First-principles data

Mg5RhAu (No. 123) / r²SCAN / mean atomic volume 19.1 Å3/atom
TlTaPS5 (C2/m) / r2SCAN+rVV10 / mean atomic volume 24.3 Å3/atom
KZnAlF6 (No. 62) / r²SCAN / mean atomic volume 12.8 Å3/atom
C10H10K2O8S2 (No. 14) / r2SCAN+rVV10 / mean atomic volume 11.0 Å3/atom
Rh2TaGa (I4/mmm) / r²SCAN / mean atomic volume 14.7 Å3/atom
C10H16CoN2O4S4 (No. 14) / r2SCAN+rVV10 / mean atomic volume 10.4 Å3/atom
SrCaSn (No. 129) / r²SCAN / mean atomic volume 36.1 Å3/atom; vs expt.: SrCaSn (Pnma): volume = 35.12 Å³/atom (diffraction)
Na3Ce2MgS6 (No. 12) / r²SCAN / mean atomic volume 22.8 Å3/atom
Fe6Ni5Cu (No. 65) / r²SCAN / mean atomic volume 11.3 Å3/atom
CaFeSi3 (No. 107) / r²SCAN / mean atomic volume 16.0 Å3/atom
Sr2IrPd3Ga4 (P-4m2) / r²SCAN / mean atomic volume 19.6 Å3/atom
Cs2Hg3Br8 (No. 8) / r2SCAN+rVV10 / mean atomic volume 36.6 Å3/atom
La4Mg3Fe (No. 123) / r²SCAN / mean atomic volume 29.8 Å3/atom
CeNi5In (No. 194) / r²SCAN / mean atomic volume 14.3 Å3/atom
V3Te4 (No. 176) / r2SCAN+rVV10 / mean atomic volume 26.0 Å3/atom; vs expt.: V3Te4 (C2/m): volume = 22.29 Å³/atom (diffraction)
MgNiAl4 (No. 51) / r²SCAN / mean atomic volume 16.1 Å3/atom
YWFe6Co5 (No. 44) / r²SCAN / mean atomic volume 13.1 Å3/atom
Y3Cu2Ga9 (No. 71) / r²SCAN / mean atomic volume 17.8 Å3/atom
AgRuF7 (P21/c) / r²SCAN / mean atomic volume 14.3 Å3/atom; vs expt.: volume = 14.41 Å³/atom (diffraction)
Sc4Ga3Si (No. 25) / r²SCAN / mean atomic volume 19.4 Å3/atom
La3Sb2Se (No. 70) / r2SCAN+rVV10 / mean atomic volume 32.5 Å3/atom
SrAlSi (P63/mmc) / r²SCAN / mean atomic volume 24.9 Å3/atom
AgCuF3 (No. 74) / r²SCAN / mean atomic volume 12.1 Å3/atom
Tl3MnPu2Se6 (No. 12) / r2SCAN+rVV10 / mean atomic volume 27.9 Å3/atom
Hf4AuC2 (No. 63) / r²SCAN / mean atomic volume 16.1 Å3/atom
Rb2Ag3PaBr12 (R-3m) / r2SCAN+rVV10 / mean atomic volume 40.3 Å3/atom
Mg3Ga (No. 139) / r²SCAN / mean atomic volume 20.3 Å3/atom
MgTaB4 (No. 71) / r²SCAN / mean atomic volume 9.2 Å3/atom
Ce6N5 (C2/m) / r²SCAN / mean atomic volume 18.0 Å3/atom
ErMnNi4 (F-43m) / r²SCAN / mean atomic volume 13.3 Å3/atom
Zr3Co2Ge3 (No. 63) / r²SCAN / mean atomic volume 16.4 Å3/atom
Ba2CaCu2MoO8 (No. 123) / r2SCAN+U / mean atomic volume 13.2 Å3/atom